Compound & Space group & Case & Functional & Volume [Å³ per atom] & experiment \\
\hline
Ti2Pd2In & #127 & - & r²SCAN & 16.9 & - \\
LaHfO2(AsO4) & #13 & - & r²SCAN+rVV10 & 12.8 & - \\
Zr4Ta17Mn16 & #139 & - & r²SCAN & 15.3 & - \\
Hf5Fe2Cu & #166 & - & r²SCAN & 20.5 & - \\
NiMnO3 & #161 & - & r²SCAN & 9.2 & - \\
VCo2Pt & I-4m2 & - & r²SCAN & 12.4 & - \\
thenardite-type silver sulfate & - & - & r²SCAN+rVV10 & 13.4 & volume = 13.40 Å³/atom (diffraction) \\
BiGaO2(CO3) & P21/c & - & r²SCAN+rVV10 & 11.4 & - \\
Nb2VSe9 & P21/m & - & r²SCAN+rVV10 & 21.4 & - \\
BiScIrO6 & #33 & - & r²SCAN+rVV10 & 12.4 & - \\
Sr2YCoO5 & #1 & - & r²SCAN+U & 13.2 & - \\
Y2MgSiO6 & Cmc21 & - & r²SCAN+U & 12.8 & - \\
Mg3SnP2Se2 & Pnma & - & r²SCAN+rVV10 & 23.6 & - \\
CoSiTe4 & #1 & no spin & r²SCAN+rVV10 & 26.4 & - \\
In5Si2 & #164 & - & r²SCAN & 26.6 & - \\
Mg5SiP2 & #15 & - & r²SCAN & 21.7 & - \\
RuNF2 & #12 & - & r²SCAN+rVV10 & 11.3 & - \\
Ga4O3 & #14 & - & r²SCAN+rVV10 & 15.1 & - \\
FeCo4Ga3 & #123 & - & r²SCAN & 11.6 & - \\
Zn2Al2PN5 & #59 & - & r²SCAN+rVV10 & 10.2 & - \\
Ca6Nb5S16 & Cm & no spin & r²SCAN & 21.8 & - \\
Te2SO3 & #31 & - & r²SCAN+rVV10 & 19.0 & - \\
Ti2Ga2N & #12 & - & r²SCAN & 13.4 & - \\
Nb2SiO7 & Cmcm & no spin & r²SCAN+rVV10 & 12.6 & - \\
BiCo2GaO5 & #2 & - & r²SCAN+U+rVV10 & 11.9 & - \\
SnTaO2N & #2 & - & rev-vdW-DF2 & 16.7 & - \\
YScAl2O6 & C2/c & - & r²SCAN & 11.7 & - \\
Mg2(CH2O2N)(BO3) & #5 & - & r²SCAN+rVV10 & 13.0 & - \\
Ba2HfIrO6 & #166 & - & r²SCAN & 14.1 & - \\
VPdCuP2 & #12 & - & r²SCAN+rVV10 & 14.0 & - \\
CrOsO4 & #30 & - & r²SCAN+U & 10.3 & - \\
NaMn3AlO8 & #166 & - & HSE & 12.2 & - \\